Q: What does LAK give for TaNbAsP (space group Imm2) (-1.2% biaxial strain parallel to (010))?
A: The cell volume per atom is 16.8 Å3/atom.

Q: What does MACE-MPA-0 (machine-learned potential) give for Cr₂NbN₃ (space group Immm)?
A: The Hill-averaged shear modulus G_H is 71.54 GPa, the Young's modulus (Voigt–Reuss–Hill average) is 194.4 GPa, the ν_H is 0.359, the longitudinal wave speed c_L in a polycrystal is 6.816 km s⁻¹, the speed of sound (shear waves, polycrystal) is 3.200 km s⁻¹ and the elastic Debye temperature θ_D is 506.9 K.

Q: What does DFT (PBE) give for an ultrathin sheet of BiSb₃S₆ (uniaxial strain ε_yy = +2%, y in-plane and ⊥ shortest lattice vector)?
A: The in-plane lateral strain is -0.072 %.

In the lab, SiO2 (P41212) shows a volume of 14.11 Å³/atom (10 K, diffraction).
Task: estimate the MACE-MPA-0 (machine-learned potential) result for low cristobalite (SiO₂).
Answer: cell volume per atom 15.5 Å3/atom

Experiment gives Ti2N (P42/mnm) at ambient pressure a density of 4.913 g/cm³ (X-ray density). Experiment gives Ti2N (β, TiO2 type, P42/mnm) at ambient pressure a = 4.946, c = 3.03 Å.
Q: What does r2SCAN meta-GGA give for ε-Ti₂N (space group P4₂/mnm) (pressurized to 4 GPa)?
A: The unit cell dimension a is 4.914 Å, the unit-cell edge length c is 3.010 Å, the density ρ is 5.015 g/cc, the average nearest-neighbour interatomic distance is 2.061 Å and the average distance from the Ti site to its 3 nearest neighbors is 2.063 Å.

Q: What does GFN1-xTB (tight binding) give for Ga₄AlPAs₄ (space group R3m) (-2% biaxial strain parallel to (0001))?
A: The cell volume per atom is 22.5 Å3/atom.

Q: What does vdW-DF-cx give for AgGa (space group Pm3̄m)?
A: The density of states within about 0.2 eV of the Fermi energy is 0.355 states/eV per atom and the average Fermi velocity is 12.00 10⁵ m/s.

Q: What does r2SCAN meta-GGA give for Zn₃InGaO₆ (space group R3m)?
A: The heat of formation is -1.64 eV per atom.

Task: estimate the LDA+U result for Na₂FeO₄ (space group Cmcm) (ferromagnetic configuration).
Answer: total magnetic moment per atom 0.29 μ_B/atom

Task: estimate the DFT (PBE) result for ZrSi₅C₃Ge₃ (space group P3m1).
Answer: cell volume per atom 16.8 Å3/atom

Task: estimate the PET-OMat-S (machine-learned potential) result for Ni₅Zn₂Al₃ (space group P4/mmm).
Answer: cell volume per atom 12.0 Å3/atom

Task: estimate the DFT (PBE) result for NbCr2Ru3B3 (space group Pmma).
Answer: heat of formation -0.34 eV per atom

Task: estimate the DFT (PBEsol) result for Y₃Sc₂InN₆ (space group Cm) (+2% biaxial strain parallel to (001)).
Answer: cell volume per atom 13.4 Å3/atom

Experiment gives Cu (Fm-3m) a volume of 11.81 Å³/atom (diffraction).
Q: What does MACE-MPA-0 (machine-learned potential) give for hcp Cu (space group P6₃/mmc)?
A: The cell volume per atom is 12.0 Å3/atom.

Q: What does DFT (PBEsol) give for HfSnSe₃Te (space group Cm) (+3% biaxial strain parallel to (100))?
A: The density of states within about 0.2 eV of the Fermi energy is 0.429 states/eV per atom.

Q: What does PET-OMat-S (machine-learned potential) give for Ni₂AlGe (space group Fm3̄m)?
A: The longitudinal wave speed c_L in a polycrystal is 5.239 km s⁻¹, the speed of sound (shear waves, polycrystal) is 2.298 km s⁻¹ and the elastic Debye temperature θ_D is 335.2 K.